We ran HSE12s on NSnTi2 (space group R3m, #160) and found that its average volume per atom is 14.0 Å^3/atom.
We ran HISS on WC-type molybdenum monophosphide (-2% isotropic strain within the (11-20) plane) and found that its average volume per atom is 13.6 Å^3/atom. Experiment gives unstrained MoP (P-6m2) a volume of 14.35 Å³/atom (diffraction).
We ran LDA on mercuric telluride (space group F-43m, #216) ([111] axis strained uniaxially by +3%) and found that its average volume per atom is 33.6 Å^3/atom. As measured, unstrained HgTe (F-43m) has a volume of 34.01 Å³/atom (diffraction).
When Cs2SnTe4Zn2 (space group C2/m, #12) is calculated with PBEsol+U, the average volume per atom is 34.6 Å^3/atom.
When Al3AuCuNiY3 (space group P-6, #174) is calculated with PET-OMat-S (machine-learned potential), the average volume per atom is 19.6 Å^3/atom.
We ran WC on IrKO2 (space group P6_3/mmc, #194) and found that its average volume per atom is 12.8 Å^3/atom.
We ran PBEsol on AgGeSb (space group F-43m, #216) and found that its average volume per atom is 22.8 Å^3/atom.
We ran AM05 on CdIn4O8Zn (space group R3m, #160) (+0.8% isotropic strain within the (0001) plane) and found that its average volume per atom is 13.7 Å^3/atom.
When Ba4SeTe3 (space group Pmmm, #47) (-1.6% isotropic strain within the (001) plane) is calculated with LDA, the average volume per atom is 38.3 Å^3/atom.
When MnMo3 (space group Cmmm, #65) is calculated with HSE03 (remark: doubtful), the average volume per atom is 15.5 Å^3/atom.
When Ir2Si (space group Fm-3m) is calculated with SCAN, the average volume per atom is 14.3 Å^3/atom.
We ran SevenNet-0 (machine-learned potential) on AgPS (space group Pnma, #62) (pressure: 1.5 GPa) and found that its average volume per atom is 21.0 Å^3/atom.
We ran MACE-MPA-0 (machine-learned potential) on Pb2Si3C4Ge (space group I-4m2) (remark: doubtful: it relaxed to a cell whose proportions differ from the given one's by over 8%) and found that its average volume per atom is 15.7 Å^3/atom.
When Al2BGaN4 (space group I-4, #82) is calculated with SOGGA, the average volume per atom is 9.3 Å^3/atom.
We ran PBEsol on AgCdCl6NaPb (space group R3, #146) and found that its average volume per atom is 25.6 Å^3/atom.
When Sc2ZnO4 (space group R3m) (at 8 GPa) is calculated with PBEsol, the average volume per atom is 11.6 Å^3/atom.
When HfN2Sc (space group P6_3/mmc, #194) is calculated with PBEsol, the average volume per atom is 11.3 Å^3/atom.
We ran r2SCAN on GaLa4Mg (space group P4/mmm, #123) and found that its average volume per atom is 31.4 Å^3/atom.
We ran PBEsol on Ni3V (space group Fmmm, #69) and found that its average volume per atom is 10.8 Å^3/atom. Experimentally, Ni3V (I4/mmm) has a volume of 11.31 Å³/atom (diffraction).
When AsIn6P3Sb2 (space group P3m1, #156) ([1-100] axis strained uniaxially by -1.5%) is calculated with r2SCAN, the average volume per atom is 29.0 Å^3/atom.
We ran r2SCAN on Cl6KV (space group F-43m, #216) and found that its average volume per atom is 28.2 Å^3/atom.
We ran HSE06 on BiBrMgS2 (space group C2/m, #12) and found that its average volume per atom is 24.1 Å^3/atom.
We ran HSE12s on Ni2B (space group I4/mcm) (at 8 GPa) and found that its average volume per atom is 8.2 Å^3/atom. Experiment gives Ni2B (I4/mcm) at ambient pressure a volume of 8.82 Å³/atom (diffraction).
When Cu2Sb-type manganese aluminum germanide (pressure: 15 GPa) is calculated with r2SCAN, the average volume per atom is 13.4 Å^3/atom. As measured, MnAlGe (P4/nmm) at ambient pressure has a volume of 15.15 Å³/atom (diffraction).